{"compound": "cadmium arsenide (CdAs2)", "space_group": "Pna2_1", "method": "PBE", "conduction-band effective mass [m_0]": 0.17, "lab value": "CdAs2 (I4122): electron mass 0.2 m_e"}
{"compound": "BaB2C6", "space_group": "Amm2", "method": "PBE", "remark": "doubtful", "conduction-band effective mass [m_0]": 0.62}
{"compound": "α-LiGaO2", "system": "+1.2% uniaxial deformation along [11-20]", "method": "PBEsol", "conduction-band effective mass [m_0]": 0.40}
{"compound": "ordered GeS0.125Se0.875", "space_group": "Pm", "system": "(001) plane strained biaxially by +3%, remaining dimensions unchanged", "method": "rev-vdW-DF2", "conduction-band effective mass [m_0]": 0.26}
{"compound": "ZnGa2Se2Te2", "space_group": "C2", "method": "PBEsol", "conduction-band effective mass [m_0]": 0.19}
{"compound": "ordered In0.25Al0.75N", "space_group": "Cm", "system": "+1% uniaxial deformation along [001]", "method": "PBEsol", "conduction-band effective mass [m_0]": 0.24}
{"compound": "α-Ga2O3", "space_group": "R-3c", "system": "-1.5% biaxial strain in the (11-20) plane", "method": "PBE", "conduction-band effective mass [m_0]": 0.22, "lab value": "Ga2O3 (alpha (corundum, rhombohedral), R-3c): electron mass 0.297 m_e (film, in the basal plane, infrared ellipsometry)"}
{"compound": "ordered AlAs0.5Sb0.5", "space_group": "P-4m2", "system": "-1% uniaxial deformation along [100]", "method": "PBEsol", "conduction-band effective mass [m_0]": 0.13}
{"compound": "scheelite-type SrWO4", "method": "PBE", "conduction-band effective mass [m_0]": 3.08}
{"compound": "Ga2ScAlO6", "space_group": "P1", "method": "r2SCAN", "conduction-band effective mass [m_0]": 0.37}
{"compound": "ordered GeS0.5Te0.5", "space_group": "Pm", "system": "under biaxial strain of +1.6% in the (100) plane", "method": "PBE", "conduction-band effective mass [m_0]": 0.27}
{"compound": "MoSeTe", "space_group": "Imm2", "system": "Imm2 chemical order, 65% hetero-pairs", "method": "BLYP", "conduction-band effective mass [m_0]": 0.62}
{"compound": "yttrium indium nitride (YIn5N6)", "space_group": "C2/m", "system": "keeping the YSc5N6 lattice", "method": "rev-vdW-DF2", "conduction-band effective mass [m_0]": 0.12}
{"compound": "lithium barium gallium phosphide (LiBaGaP2)", "space_group": "I-4m2", "system": "+1% uniaxial deformation along [001]", "method": "GLLB-SC", "conduction-band effective mass [m_0]": 0.37}
{"compound": "ordered Cd0.4Zn0.6S", "space_group": "R3m", "system": "under biaxial strain of +3.6% in the (0001) plane", "method": "PBE", "conduction-band effective mass [m_0]": 0.13}
{"compound": "calcium tin titanium oxide (Ca2SnTiO6)", "space_group": "P4/mmm", "method": "PBEsol", "remark": "doubtful", "conduction-band effective mass [m_0]": 0.63}